Simulation summary

1. Pb2MnO3 [Immm]: hybrid DFT (HSE06) (remark: not the ground state) magnetic moment 0.62 μB/atom
2. Sc2RuCo3 [R-3m]: SCAN+rVV10 magnetic moment 0.71 μB/atom
3. Na2MnSnCl6 [R3]: HISS magnetic moment 0.50 μB/atom
4. InCdVBr6 [P312]: DFT (r2SCAN) magnetic moment 0.23 μB/atom
5. FeNbF6 [Fm-3m], +1% (001) biaxial strain, out-of-plane dimension fixed: MVS magnetic moment 0.38 μB/atom
6. MnFeB2 [Amm2], +4.5% (001) biaxial strain, out-of-plane dimension fixed: DFT (r2SCAN) magnetic moment 1.18 μB/atom [observed: unstrained MnFeB2 (alloy, Pnma): saturation moment per atom 0.6816 μB (magnetometry)]
7. IrNi4 [I4/m]: N12 magnetic moment 0.22 μB/atom
8. CaCoAuGe2 [F222]: PBEsol+SOC magnetic moment 0.26 μB/atom